{"formula": "SrO4", "sg": "P2/m", "xc": "LDA", "volume [Å³ per atom]": 13.8}
{"formula": "CaScAl6", "sg": "P4/mmm", "case": "+3% (001) biaxial strain", "xc": "PET-OMat-S (machine-learned potential)", "volume [Å³ per atom]": 19.4}
{"formula": "Ni2CuSb", "sg": "P4/mmm", "xc": "LDA", "volume [Å³ per atom]": 12.5}
{"formula": "CaAt2", "sg": "P-3m1", "xc": "rev-vdW-DF2", "volume [Å³ per atom]": 43.0}
{"formula": "AlBPSb", "sg": "Pm", "case": "-2% biaxial strain in the (001) plane", "xc": "PET-OMAD-S (machine-learned potential)", "volume [Å³ per atom]": 18.4}
{"formula": "In6PBi2Sb3", "sg": "Cm", "xc": "HSE06", "volume [Å³ per atom]": 34.4}
{"formula": "SrPbCuO2F2", "sg": "Cmcm", "xc": "r²SCAN+rVV10", "volume [Å³ per atom]": 14.5}
{"formula": "Ti", "sg": "R-3m", "case": "-1.6% uniaxial strain along [1-100]", "xc": "PET-OMAD-S (machine-learned potential)", "volume [Å³ per atom]": 16.7, "measured": "unstrained Ti (P63/mmc): volume 17.66 Å³/atom (diffraction)"}
{"formula": "Cu5Ni7", "sg": "P3m1", "xc": "PBEsol", "volume [Å³ per atom]": 10.8}
{"formula": "NbNi2Al", "sg": "P4/mmm", "xc": "rSCAN", "volume [Å³ per atom]": 12.8}
{"formula": "Ti3MoSi4", "sg": "Pmmm", "case": "-1.5% biaxial strain in the (001) plane", "xc": "SOGGA", "volume [Å³ per atom]": 13.8}
{"formula": "Sc2NiInO6", "sg": "R3", "xc": "PBEsol", "volume [Å³ per atom]": 11.1}
{"formula": "Bi2Sb2Se3Te3", "sg": "R3m", "xc": "rev-vdW-DF2", "volume [Å³ per atom]": 30.8}
{"formula": "GeSn8C", "sg": "Cm", "xc": "PBEsol", "volume [Å³ per atom]": 28.9}
{"formula": "Fe2CoMn3Ni2", "sg": "R3m", "xc": "r2SCAN", "remark": "doubtful", "volume [Å³ per atom]": 12.5}
{"formula": "LaIrH6", "sg": "R-3m", "xc": "r2SCAN", "volume [Å³ per atom]": 9.4}